Relaxed structures from a DFT study of B on S's site in PbS (Fm-3m)

They can include metastable forms and reference structures, such as a clean host or a free molecule. Learned potentials proposed many of the starting structures, and made any amorphous part.

A periodic cell (BPb27S26, charge -3), relaxed in r2SCAN+rVV10:
54
Lattice="8.9129 0 -8.9129 0 8.9129 -8.9129 8.9129 8.9129 0" pbc="T T T"
Pb 8.952 8.938 -17.793
Pb 11.9 11.888 -17.486
Pb 11.888 9.259 -14.854
B 11.887 11.885 -14.854
Pb 14.51 11.88 -14.874
Pb 11.88 14.507 -14.861
S 14.882 14.878 -14.884
S 8.896 8.892 -14.826
Pb 9.26 11.886 -14.841
Pb 11.869 11.881 -12.228
S 5.93 8.892 -11.9
Pb 8.926 8.939 -11.9
S 11.864 8.889 -11.857
Pb 14.82 8.928 -11.92
S 14.862 11.879 -11.882
Pb 8.924 14.827 -11.902
Pb 14.816 14.83 -11.925
S 11.858 14.878 -11.862
S 8.877 5.965 -11.846
S 8.876 11.891 -11.844
S 5.982 5.96 -8.95
S 5.986 11.885 -8.952
S 8.914 2.976 -8.916
Pb 2.98 5.91 -8.876
Pb 8.947 5.926 -8.884
S 11.914 5.968 -8.937
S 3.005 8.891 -8.933
Pb 5.93 8.94 -8.902
S 8.936 8.899 -8.892
Pb 11.898 8.949 -8.873
S 14.898 8.897 -8.947
Pb 8.961 11.886 -8.867
S 11.899 11.886 -8.9
Pb 14.841 11.883 -8.902
Pb 5.927 14.827 -8.904
S 8.933 14.876 -8.894
S 5.936 2.969 -5.953
Pb 5.896 5.902 -5.957
S 5.972 8.887 -5.966
Pb 14.816 8.943 -5.954
Pb 2.977 2.968 -5.946
Pb 0.04 5.908 -5.935
S 2.975 5.921 -5.942
S 8.894 5.969 -5.915
S 11.891 8.932 -5.94
Pb 8.959 8.951 -5.933
S 8.931 11.886 -5.931
S 2.963 2.97 -2.984
Pb 5.893 2.969 -3.02
Pb 2.957 5.903 -3.018
S 5.926 5.957 -2.989
Pb 11.873 8.943 -3.014
Pb 8.927 11.882 -2.988
S 8.883 8.903 -2.931

A periodic cell (BPb27S26, charge -1), relaxed in r2SCAN+rVV10 with forces of up to 0.14 eV/Å left:
54
Lattice="8.9129 0 -8.9129 0 8.9129 -8.9129 8.9129 8.9129 0" pbc="T T T"
Pb 11.842 11.807 -17.752
S 15.155 15.153 -15.258
S 8.882 8.974 -14.93
Pb 11.874 8.973 -14.818
Pb 11.756 13.826 -14.781
B 13.981 14.15 -14.386
S 8.907 5.862 -12.025
S 5.863 8.854 -11.974
S 8.91 11.808 -11.972
Pb 14.694 14.609 -11.991
Pb 8.879 8.827 -11.906
S 11.814 8.895 -11.883
Pb 5.929 11.841 -11.863
Pb 11.873 17.707 -11.877
Pb 11.841 5.903 -11.821
Pb 11.853 11.795 -11.817
S 14.831 11.725 -11.733
S 11.798 14.824 -11.68
S 8.839 2.947 -8.991
S 8.823 8.901 -8.983
S 14.763 8.885 -8.97
S 11.81 11.789 -8.975
S 8.778 14.838 -9.045
S 5.811 5.888 -8.898
Pb 8.827 5.917 -8.926
S 2.89 8.842 -8.895
Pb 5.891 8.846 -8.932
Pb 8.851 11.873 -8.935
Pb 14.828 11.861 -8.898
Pb 11.855 14.816 -8.891
Pb 8.858 17.757 -8.914
Pb 11.854 8.792 -8.808
S 5.855 11.837 -8.841
S 11.756 5.825 -8.675
S 8.748 6.024 -6.09
Pb 8.948 3.012 -5.974
Pb 0.189 5.953 -5.961
Pb 5.927 5.975 -5.983
Pb 8.945 8.869 -5.954
S 5.829 9.002 -5.992
S 9.001 11.943 -6.044
Pb 5.918 0.182 -5.908
S 5.934 3.055 -5.854
S 11.847 9.024 -5.936
Pb 6.013 11.84 -5.872
Pb 11.869 11.843 -5.9
S 2.99 6.162 -5.763
S 5.928 5.886 -3.091
Pb 8.884 5.894 -3.013
S 8.857 8.864 -3.044
Pb 8.909 11.836 -2.965
S 2.958 2.935 -2.916
Pb 5.915 8.824 -2.938
Pb 5.795 5.874 -0.178

A periodic cell (BPb27S26, charge -1, atomic moments summing to 1.2 μB), relaxed in r2SCAN+rVV10:
54
Lattice="8.9129 0 -8.9129 0 8.9129 -8.9129 8.9129 8.9129 0" pbc="T T T"
Pb 11.929 11.877 -17.569
S 8.948 8.891 -14.86
Pb 11.885 9.209 -14.86
B 11.887 11.884 -14.856
Pb 14.592 11.888 -14.906
Pb 11.885 14.557 -14.856
Pb 9.179 11.879 -14.811
S 14.831 14.875 -14.847
Pb 11.84 11.887 -12.145
S 8.922 5.946 -11.888
S 5.951 8.916 -11.879
Pb 8.929 8.897 -11.898
S 11.899 8.907 -11.916
Pb 14.848 8.927 -11.894
S 8.952 11.886 -11.919
Pb 14.849 14.842 -11.892
S 11.894 14.875 -11.911
S 14.903 11.886 -11.84
S 8.871 2.97 -8.957
Pb 8.922 0.014 -8.91
Pb 5.937 2.972 -8.909
S 5.941 5.946 -8.909
Pb 8.918 5.925 -8.911
S 11.876 5.95 -8.879
Pb 14.84 5.957 -8.905
S 2.968 8.892 -8.882
Pb 5.927 8.897 -8.9
S 8.913 8.908 -8.913
Pb 11.884 8.931 -8.891
S 14.858 8.911 -8.908
S 5.911 11.884 -8.879
Pb 8.947 11.88 -8.881
S 11.848 11.88 -8.88
Pb 11.883 14.837 -8.896
S 8.915 14.854 -8.914
S 8.952 5.951 -5.951
S 8.95 11.88 -5.98
S 5.912 2.979 -5.902
Pb 5.915 5.928 -5.946
S 2.975 5.972 -5.941
S 5.913 8.908 -5.932
Pb 8.938 8.933 -5.944
S 11.888 8.885 -5.941
Pb 14.835 8.928 -5.944
Pb 11.884 11.883 -5.946
Pb 8.931 14.835 -5.947
Pb 0.009 2.97 -2.981
S 3.014 2.979 -3.006
Pb 5.911 2.974 -3.005
Pb 2.973 5.926 -3.002
S 5.949 5.948 -2.969
Pb 8.924 5.958 -2.987
S 8.923 8.911 -2.973
Pb 11.886 8.93 -2.995

A periodic cell (BPb27S26, charge +1), relaxed in r2SCAN+rVV10 with forces of up to 0.15 eV/Å left:
54
Lattice="8.9129 0 -8.9129 0 8.9129 -8.9129 8.9129 8.9129 0" pbc="T T T"
Pb 11.765 11.82 -17.726
S 15.105 15.174 -15.235
S 8.944 8.862 -14.857
Pb 11.807 8.935 -14.888
Pb 8.988 11.825 -14.896
B 14.09 14.171 -14.259
S 8.873 5.88 -11.908
Pb 11.82 5.899 -11.873
S 5.913 8.793 -11.943
Pb 14.789 8.846 -11.87
Pb 8.857 8.865 -11.916
S 11.865 8.871 -11.889
Pb 5.919 11.815 -11.865
S 8.906 11.828 -11.921
Pb 11.884 11.848 -11.924
Pb 8.861 14.794 -11.853
S 14.85 11.746 -11.812
Pb 14.742 14.711 -11.826
S 11.811 14.831 -11.821
Pb 8.818 5.894 -8.982
Pb 5.843 8.868 -8.976
Pb 11.79 8.868 -8.955
Pb 8.835 11.827 -8.951
S 11.787 11.813 -8.966
S 8.812 2.927 -8.936
S 5.827 5.885 -8.931
S 2.907 8.839 -8.869
Pb 17.712 8.832 -8.939
S 8.838 8.854 -8.902
S 14.784 8.866 -8.927
Pb 14.787 11.805 -8.932
S 8.821 14.8 -8.909
Pb 11.768 14.805 -8.937
S 11.805 5.87 -8.831
S 5.829 11.855 -8.844
Pb 5.941 5.934 -6.026
S 5.927 8.92 -5.96
Pb 8.881 8.882 -5.966
S 8.923 11.859 -5.973
Pb 5.866 0.213 -5.936
S 5.982 3.05 -5.908
Pb 0.207 5.895 -5.921
S 8.92 5.902 -5.913
Pb 11.693 5.862 -5.936
S 3.04 6.016 -5.887
S 11.928 8.804 -5.925
Pb 5.972 11.747 -5.868
Pb 11.857 11.841 -5.918
S 5.923 5.857 -3.087
S 8.895 8.858 -2.975
Pb 11.821 8.869 -2.958
S 2.97 2.944 -2.917
Pb 8.91 11.807 -2.935
Pb 5.793 5.849 -0.256

A periodic cell (BPb27S26, charge +3), relaxed in r2SCAN+rVV10:
54
Lattice="8.9129 0 -8.9129 0 8.9129 -8.9129 8.9129 8.9129 0" pbc="T T T"
S 8.832 8.85 -14.869
B 13.583 13.539 -14.941
S 14.79 14.78 -14.907
Pb 8.841 11.799 -14.846
S 11.862 14.836 -11.953
S 8.896 5.901 -11.915
S 5.914 8.874 -11.915
Pb 8.901 8.883 -11.857
S 11.868 8.88 -11.915
S 14.839 11.829 -11.92
S 8.887 11.856 -11.925
Pb 8.908 2.934 -11.788
Pb 11.854 5.965 -11.793
Pb 2.947 8.88 -11.808
Pb 14.861 8.877 -11.802
Pb 5.989 11.834 -11.791
Pb 11.903 11.885 -11.805
Pb 8.907 14.853 -11.806
Pb 5.949 5.946 -11.729
Pb 8.879 5.931 -8.957
Pb 5.923 8.893 -8.957
Pb 11.846 8.894 -8.959
Pb 14.862 11.836 -8.951
Pb 8.882 11.852 -8.962
S 11.825 11.88 -9.014
Pb 11.833 14.868 -8.962
S 8.835 2.955 -8.937
S 5.858 5.918 -8.932
S 11.816 5.942 -8.908
S 2.918 8.894 -8.91
S 8.847 8.888 -8.911
S 14.79 8.892 -8.906
Pb 17.799 8.895 -8.92
S 5.875 11.875 -8.899
S 8.837 14.827 -8.921
S 6.069 2.914 -5.972
S 8.781 5.885 -5.953
S 2.918 6.058 -5.978
S 5.868 8.795 -5.951
S 11.851 8.911 -5.96
S 8.973 11.848 -5.977
Pb 5.91 0.083 -5.936
Pb 0.106 5.907 -5.913
Pb 5.915 5.89 -5.923
Pb 11.513 6.098 -5.926
Pb 2.885 8.796 -5.931
Pb 8.898 8.867 -5.932
Pb 11.847 11.812 -5.855
Pb 6.151 11.525 -5.85
S 5.915 5.885 -3.013
S 8.889 8.879 -3
S 2.951 2.954 -2.865
Pb 5.957 5.948 -0.174
Pb 2.992 2.997 -0.014

A periodic cell (BPb27S26, charge -2, atomic moments summing to 0.6 μB), relaxed in r2SCAN+rVV10:
54
Lattice="8.9129 0 -8.9129 0 8.9129 -8.9129 8.9129 8.9129 0" pbc="T T T"
Pb 14.843 14.841 -17.801
Pb 11.916 11.891 -17.515
B 11.888 11.879 -14.856
Pb 14.53 11.851 -14.891
Pb 11.869 14.533 -14.872
S 14.894 14.902 -14.864
S 8.898 8.865 -14.842
Pb 11.897 9.215 -14.848
Pb 9.237 11.895 -14.825
Pb 11.855 11.855 -12.207
S 8.905 5.953 -11.866
S 5.946 8.901 -11.886
Pb 8.917 8.906 -11.924
S 11.883 8.929 -11.887
Pb 14.839 8.926 -11.904
S 8.935 11.882 -11.894
Pb 8.944 14.842 -11.897
Pb 14.824 14.83 -11.919
S 11.881 14.901 -11.853
S 14.893 11.878 -11.849
S 8.884 2.97 -8.944
S 5.966 5.949 -8.926
Pb 8.927 5.907 -8.904
S 11.899 5.919 -8.901
Pb 0.021 8.918 -8.896
S 2.99 8.864 -8.931
Pb 5.907 8.907 -8.914
S 8.927 8.9 -8.903
Pb 11.873 8.922 -8.874
S 14.879 8.9 -8.925
S 5.934 11.881 -8.896
Pb 8.952 11.868 -8.877
S 11.868 11.851 -8.891
Pb 14.847 11.876 -8.91
Pb 11.885 14.819 -8.893
S 8.923 14.859 -8.907
Pb 8.957 8.924 -5.956
Pb 14.824 8.924 -5.953
S 8.94 11.853 -5.962
S 5.932 2.997 -5.922
S 2.996 5.926 -5.926
Pb 5.892 5.909 -5.941
S 8.932 5.919 -5.93
S 5.944 8.933 -5.949
S 11.881 8.939 -5.947
Pb 11.89 11.879 -5.945
Pb 8.938 14.819 -5.945
S 3.002 2.996 -2.99
Pb 5.903 2.969 -3.014
Pb 2.975 5.91 -3.024
S 5.95 5.948 -2.968
S 8.906 8.907 -2.951
Pb 11.877 8.925 -3.006
Pb 8.92 11.876 -2.982

A periodic cell (BPb27S26, atomic moments summing to 0.5 μB), relaxed in r2SCAN+rVV10 with forces of up to 0.14 eV/Å left:
54
Lattice="8.9129 0 -8.9129 0 8.9129 -8.9129 8.9129 8.9129 0" pbc="T T T"
Pb 11.794 11.796 -17.793
S 15.167 15.182 -15.241
S 8.879 8.956 -14.904
Pb 11.866 8.957 -14.825
Pb 11.709 13.981 -14.812
B 14.01 14.215 -14.357
S 8.872 5.879 -11.952
S 5.876 8.828 -11.967
Pb 11.842 5.9 -11.864
Pb 8.886 8.85 -11.886
S 11.819 8.865 -11.901
Pb 5.933 11.824 -11.854
S 8.901 11.831 -11.935
Pb 11.869 11.802 -11.858
Pb 14.723 14.676 -11.915
Pb 11.871 17.708 -11.897
S 14.852 11.739 -11.777
S 11.781 14.794 -11.778
S 8.82 2.944 -8.967
S 8.82 8.883 -8.96
S 14.765 8.886 -8.965
S 11.791 11.792 -8.98
S 8.82 14.816 -8.987
S 5.83 5.89 -8.921
Pb 8.833 5.921 -8.923
S 2.88 8.824 -8.928
Pb 5.886 8.87 -8.928
Pb 14.812 11.838 -8.916
Pb 8.842 11.854 -8.934
Pb 11.812 14.811 -8.936
Pb 8.861 17.751 -8.9
Pb 11.858 8.805 -8.815
S 5.843 11.85 -8.848
S 11.788 5.822 -8.74
Pb 8.954 2.975 -5.981
Pb 5.948 5.971 -5.991
S 8.791 6 -6.009
S 5.846 8.986 -5.991
S 11.856 8.998 -5.955
S 8.93 11.931 -6.001
Pb 5.912 0.187 -5.9
S 5.944 3.061 -5.883
Pb 0.18 5.95 -5.928
Pb 8.966 8.867 -5.935
Pb 6.027 11.812 -5.856
Pb 11.866 11.816 -5.925
S 3.005 6.139 -5.841
S 5.899 5.871 -3.069
Pb 8.873 5.901 -2.985
S 8.856 8.874 -3.015
Pb 8.904 11.825 -2.955
S 2.964 2.925 -2.918
Pb 5.923 8.84 -2.932
Pb 5.813 5.875 -0.185

A periodic cell (BPb27S26, charge +2, atomic moments summing to 0.4 μB), relaxed in r2SCAN+rVV10 with forces of up to 0.15 eV/Å left:
54
Lattice="8.9129 0 -8.9129 0 8.9129 -8.9129 8.9129 8.9129 0" pbc="T T T"
S 15.109 15.173 -15.229
S 8.928 8.87 -14.851
B 14.101 14.153 -14.27
S 8.875 5.882 -11.902
Pb 11.818 5.926 -11.86
S 5.916 8.791 -11.943
Pb 8.851 8.855 -11.906
S 11.87 8.873 -11.88
S 8.9 11.835 -11.889
Pb 11.872 11.851 -11.872
Pb 8.862 14.81 -11.852
Pb 11.82 17.745 -11.868
S 14.863 11.739 -11.826
Pb 5.952 11.813 -11.843
Pb 14.765 14.726 -11.826
S 11.816 14.836 -11.832
Pb 8.821 5.902 -8.983
Pb 11.799 8.842 -8.982
Pb 5.862 8.863 -8.983
Pb 8.807 11.831 -8.959
S 11.813 11.831 -9.009
Pb 14.81 11.801 -8.955
Pb 11.765 14.83 -8.976
S 8.834 2.93 -8.933
S 5.837 5.892 -8.948
S 11.812 5.897 -8.875
S 2.915 8.852 -8.898
S 8.849 8.859 -8.905
S 14.792 8.874 -8.931
S 5.867 11.858 -8.876
S 8.835 14.805 -8.905
Pb 8.906 2.926 -5.979
Pb 11.689 5.943 -5.962
Pb 5.968 5.96 -6.029
Pb 2.909 8.834 -5.979
S 5.947 8.912 -5.959
Pb 8.853 8.868 -5.972
Pb 11.817 11.815 -5.954
Pb 5.888 0.188 -5.943
S 6.028 3.044 -5.923
Pb 0.164 5.898 -5.925
S 8.906 5.933 -5.918
S 3.027 6.005 -5.913
S 11.922 8.776 -5.929
Pb 5.991 11.724 -5.891
S 8.869 11.872 -5.941
S 5.917 5.84 -3.094
Pb 5.894 8.839 -2.958
S 8.901 8.867 -2.975
S 2.966 2.94 -2.91
Pb 8.871 11.806 -2.936
Pb 5.818 5.861 -0.262
Pb 2.871 2.9 -0.031
Pb 8.802 8.829 -0.029

A periodic cell (BPb27S26, charge +3), relaxed in r2SCAN+rVV10 with forces of up to 0.11 eV/Å left:
54
Lattice="8.9129 0 -8.9129 0 8.9129 -8.9129 8.9129 8.9129 0" pbc="T T T"
S 15.201 14.742 -15.041
S 8.923 8.814 -14.924
Pb 8.863 11.639 -14.894
Pb 6.091 8.853 -14.834
Pb 12.608 15.306 -14.09
S 8.891 5.888 -12.049
S 8.845 11.814 -11.96
Pb 8.892 8.868 -11.864
S 5.932 8.962 -11.852
S 14.769 11.954 -11.924
Pb 5.995 5.962 -11.786
Pb 11.859 5.954 -11.797
S 11.866 8.899 -11.844
Pb 14.853 8.879 -11.835
Pb 5.964 11.841 -11.814
Pb 2.951 8.858 -11.689
Pb 11.846 11.828 -11.677
S 11.646 14.746 -11.501
Pb 8.621 5.856 -9.159
S 8.72 14.758 -9.062
S 8.794 2.877 -8.985
S 8.828 8.822 -8.954
Pb 8.802 11.782 -8.978
S 5.731 5.89 -8.884
S 2.858 8.82 -8.858
Pb 5.916 8.87 -8.894
Pb 11.841 8.876 -8.864
S 14.756 8.871 -8.869
Pb 2.887 11.639 -8.922
S 5.82 11.818 -8.929
S 11.779 11.751 -8.891
Pb 14.829 11.788 -8.937
Pb 11.783 14.777 -8.77
S 11.594 5.822 -8.487
B 10.979 5.782 -6.809
S 9.305 5.814 -6.187
S 6.103 2.908 -5.978
S 8.892 11.743 -6.004
Pb 9.015 14.771 -5.997
Pb 5.988 5.953 -5.923
S 5.941 8.897 -5.911
Pb 8.922 8.873 -5.943
S 11.836 9.026 -5.947
Pb 6.104 11.834 -5.938
Pb 3.045 2.853 -5.821
Pb 3.067 8.797 -5.802
S 3.22 6.071 -5.655
Pb 8.823 5.871 -2.959
S 5.855 5.966 -3.009
S 8.906 8.867 -3.025
Pb 8.845 11.789 -2.949
S 2.888 2.917 -2.766
Pb 8.81 8.81 -0.062
Pb 5.91 5.875 -0.042

A periodic cell (BPb27S26, charge +3), relaxed in r2SCAN+rVV10:
54
Lattice="8.9129 0 -8.9129 0 8.9129 -8.9129 8.9129 8.9129 0" pbc="T T T"
S 8.806 8.889 -14.872
S 14.665 15.057 -14.89
Pb 8.972 5.991 -14.823
Pb 11.662 8.819 -14.846
Pb 5.941 8.935 -14.813
Pb 8.991 11.955 -14.801
Pb 15.371 12.491 -14.205
S 5.86 8.932 -11.973
S 8.86 5.973 -11.886
S 11.801 8.869 -11.941
Pb 5.974 11.881 -11.893
S 8.808 11.902 -11.897
Pb 11.84 11.853 -11.856
S 11.845 14.863 -11.914
Pb 8.88 2.978 -11.818
Pb 11.842 5.957 -11.818
Pb 8.902 8.896 -11.845
Pb 14.798 8.871 -11.787
Pb 8.876 14.868 -11.823
Pb 11.791 17.764 -11.84
Pb 5.899 5.993 -11.731
S 14.636 11.875 -11.656
Pb 5.901 8.667 -9.089
S 8.749 2.932 -8.956
Pb 11.601 2.918 -8.988
S 14.732 8.737 -8.993
S 11.74 11.828 -9.038
S 5.81 5.772 -8.877
Pb 8.878 5.934 -8.905
S 11.765 5.896 -8.926
Pb 14.793 5.926 -8.889
S 2.839 8.848 -8.939
Pb 11.796 8.829 -8.948
S 8.786 8.863 -8.933
Pb 8.92 11.829 -8.917
S 8.787 14.817 -8.895
Pb 11.777 14.828 -8.934
Pb 14.78 11.827 -8.83
S 5.785 11.569 -8.584
B 5.585 10.978 -6.904
S 5.802 9.346 -6.204
S 2.896 6.07 -5.977
S 11.761 8.755 -5.984
S 9.243 11.854 -6.046
Pb 2.973 2.931 -5.852
Pb 6.002 5.919 -5.883
S 8.841 5.98 -5.94
Pb 11.848 5.964 -5.901
Pb 8.963 8.909 -5.946
S 6.249 3.121 -5.811
S 5.899 5.945 -2.996
S 8.821 8.939 -2.996
S 2.85 2.95 -2.868
Pb 8.841 8.836 -0.032

A periodic cell (BPb27S26, charge +3, atomic moments summing to 1 μB), relaxed in r2SCAN+rVV10:
54
Lattice="8.9129 0 -8.9129 0 8.9129 -8.9129 8.9129 8.9129 0" pbc="T T T"
S 14.741 15.159 -14.993
S 8.812 8.942 -14.872
Pb 11.666 8.916 -14.86
Pb 8.95 6.038 -14.815
Pb 8.958 11.945 -14.787
Pb 15.19 12.502 -14.23
S 5.872 8.85 -11.974
S 11.808 8.878 -11.952
S 8.83 5.937 -11.896
S 8.847 11.874 -11.915
Pb 11.851 11.862 -11.861
S 11.829 14.856 -11.941
Pb 8.913 2.955 -11.774
Pb 5.922 5.937 -11.764
Pb 11.857 5.952 -11.821
Pb 8.902 8.889 -11.832
Pb 14.813 8.857 -11.779
Pb 8.896 14.858 -11.835
Pb 11.808 17.787 -11.839
S 14.745 11.73 -11.579
Pb 5.887 8.607 -9.134
S 14.736 8.727 -9.001
Pb 11.792 8.834 -8.951
S 11.77 11.84 -9.027
S 8.791 2.923 -8.918
Pb 11.629 2.912 -8.928
S 5.823 5.749 -8.93
Pb 8.902 5.928 -8.892
S 11.766 5.896 -8.933
Pb 14.802 5.939 -8.899
S 2.85 8.866 -8.934
S 8.779 8.871 -8.926
Pb 8.933 11.85 -8.903
S 8.799 14.811 -8.916
Pb 11.791 14.844 -8.924
Pb 14.792 11.803 -8.808
S 5.793 11.544 -8.591
B 5.785 10.849 -6.97
S 5.762 9.283 -6.169
S 2.898 6.079 -5.984
S 11.764 8.807 -5.983
S 8.996 11.921 -5.971
Pb 5.925 0.082 -5.915
Pb 5.993 5.934 -5.864
S 8.858 5.963 -5.95
Pb 11.845 6.001 -5.907
Pb 8.951 8.914 -5.923
Pb 2.918 3.046 -5.845
S 6.054 3.167 -5.747
Pb 5.958 2.99 -2.97
S 5.877 5.891 -3.016
S 8.839 8.913 -2.992
S 2.902 2.952 -2.917
Pb 8.86 8.842 -0.026

A periodic cell (BPb27S26, charge +1), relaxed in r2SCAN+rVV10 with forces of up to 0.14 eV/Å left:
54
Lattice="8.9129 0 -8.9129 0 8.9129 -8.9129 8.9129 8.9129 0" pbc="T T T"
Pb 11.892 11.712 -17.576
B 12.677 14.651 -15.651
S 14.386 14.684 -15.067
Pb 14.623 11.717 -14.873
Pb 8.896 11.795 -14.891
Pb 8.929 5.928 -14.774
S 8.963 8.838 -14.84
Pb 11.832 9.081 -14.828
S 11.864 8.847 -11.959
S 8.962 5.926 -11.937
Pb 11.801 5.927 -11.894
S 5.889 8.854 -11.874
Pb 8.913 8.881 -11.898
Pb 14.84 8.886 -11.868
Pb 5.935 11.789 -11.873
Pb 11.907 11.801 -11.888
S 14.882 11.815 -11.865
S 8.941 11.878 -11.92
Pb 8.85 14.826 -11.83
Pb 14.849 14.769 -11.842
Pb 2.945 8.954 -11.747
S 12.037 14.645 -11.566
Pb 6.088 14.772 -9.065
S 6.03 5.862 -9.005
S 11.845 11.745 -9.024
S 8.975 14.778 -8.972
S 8.88 2.895 -8.946
Pb 8.864 5.86 -8.907
S 2.962 8.784 -8.9
Pb 5.966 8.849 -8.948
S 8.896 8.848 -8.868
S 14.843 8.82 -8.911
Pb 11.881 8.915 -8.906
S 5.889 11.794 -8.877
Pb 8.896 11.785 -8.921
Pb 14.864 11.789 -8.939
Pb 2.958 5.858 -8.813
S 12.093 5.761 -8.448
S 8.593 5.733 -6.099
S 12.005 9.137 -6.099
Pb 14.818 8.923 -5.955
S 8.851 11.795 -5.98
S 6.008 2.849 -5.919
Pb 2.902 2.994 -5.892
Pb 5.837 5.864 -5.931
S 5.91 8.797 -5.944
Pb 8.757 8.954 -5.938
S 2.761 6.057 -5.725
Pb 11.138 6.6 -5.199
S 3.002 2.887 -2.962
S 5.989 5.876 -3.035
Pb 8.901 11.836 -2.968
S 8.85 8.934 -2.913
Pb 8.877 8.878 -0.007

A periodic cell (BPb27S26, atomic moments summing to 0.5 μB), relaxed in r2SCAN+rVV10:
54
Lattice="8.9129 0 -8.9129 0 8.9129 -8.9129 8.9129 8.9129 0" pbc="T T T"
B 12.269 12.332 -15.351
Pb 14.747 11.969 -14.925
S 14.878 14.908 -14.913
Pb 17.743 14.887 -14.903
Pb 14.899 17.789 -14.924
S 11.236 11.335 -14.382
S 5.912 8.886 -11.96
Pb 8.907 8.915 -11.976
S 8.863 5.926 -11.938
Pb 11.824 5.892 -11.874
Pb 14.798 8.904 -11.913
S 8.819 11.883 -11.877
S 14.772 11.874 -11.947
Pb 17.76 11.859 -11.903
S 11.836 14.799 -11.932
Pb 14.801 14.849 -11.925
Pb 11.831 17.791 -11.859
S 11.849 8.85 -11.776
Pb 11.86 11.864 -11.633
Pb 8.804 5.927 -8.975
S 11.81 5.969 -8.956
Pb 5.851 8.902 -8.962
S 8.806 8.889 -9.006
S 14.748 8.901 -8.977
S 5.886 11.887 -8.996
Pb 14.754 11.875 -8.955
S 8.837 2.966 -8.875
Pb 11.821 3.03 -8.895
S 5.858 5.935 -8.949
Pb 11.812 8.881 -8.908
Pb 8.805 11.865 -8.939
S 8.838 14.834 -8.917
Pb 11.784 14.827 -8.942
S 2.851 8.916 -8.787
Pb 17.706 8.891 -8.829
S 11.809 11.872 -8.812
Pb 8.505 2.904 -6.01
S 5.697 2.989 -6.012
S 2.93 5.741 -5.974
S 8.922 5.768 -5.987
Pb 5.861 5.911 -5.978
Pb 11.837 5.863 -6.009
Pb 2.908 8.576 -5.952
S 5.784 8.907 -6.014
Pb 8.821 8.922 -5.951
S 11.811 8.78 -5.86
Pb 11.723 11.754 -5.869
S 8.847 11.921 -5.941
S 2.907 2.946 -2.981
Pb 5.87 2.942 -2.99
S 5.896 5.925 -3.02
Pb 8.863 5.902 -3.017
S 8.883 8.903 -2.981
Pb 5.87 5.933 -0.081

A periodic cell (BPb27S26, charge +2, atomic moments summing to 0.4 μB), relaxed in r2SCAN+rVV10:
54
Lattice="8.9129 0 -8.9129 0 8.9129 -8.9129 8.9129 8.9129 0" pbc="T T T"
B 12.692 14.702 -15.671
S 14.389 14.698 -15.066
Pb 8.867 11.798 -14.884
Pb 8.911 5.959 -14.781
S 8.93 8.824 -14.83
Pb 11.792 9 -14.78
S 8.959 5.92 -11.94
Pb 11.802 5.957 -11.885
S 11.844 8.827 -11.929
S 5.88 8.851 -11.882
Pb 8.887 8.868 -11.87
Pb 5.958 11.786 -11.86
Pb 11.901 11.803 -11.858
S 14.872 11.816 -11.888
S 8.919 11.876 -11.905
Pb 14.848 8.874 -11.847
Pb 8.833 14.834 -11.814
Pb 14.851 14.785 -11.832
Pb 2.947 8.916 -11.744
S 12.015 14.62 -11.593
Pb 6.094 14.775 -9.073
S 6.026 5.867 -8.999
Pb 5.973 8.844 -8.954
S 11.867 11.756 -9.014
S 8.977 14.774 -8.96
S 8.904 2.894 -8.941
Pb 8.857 5.868 -8.913
S 2.951 8.784 -8.915
S 8.897 8.844 -8.867
S 14.838 8.831 -8.908
Pb 11.889 8.916 -8.907
Pb 2.967 11.665 -8.873
S 5.926 11.802 -8.911
Pb 8.88 11.784 -8.943
Pb 14.875 11.788 -8.947
Pb 11.867 14.782 -8.836
S 12.095 5.776 -8.456
S 8.62 5.709 -6.076
S 12.001 9.203 -6.095
Pb 14.829 8.924 -5.956
S 8.764 11.782 -5.958
S 6.019 2.853 -5.938
Pb 2.935 2.987 -5.91
Pb 5.858 5.877 -5.931
S 5.925 8.793 -5.937
Pb 8.761 8.922 -5.929
Pb 5.885 11.676 -5.949
S 2.776 6.176 -5.748
Pb 11.138 6.627 -5.199
S 5.978 5.871 -3.037
S 8.838 8.922 -2.913
Pb 8.882 11.828 -2.949
S 2.973 2.869 -2.844
Pb 8.866 8.868 -0.007
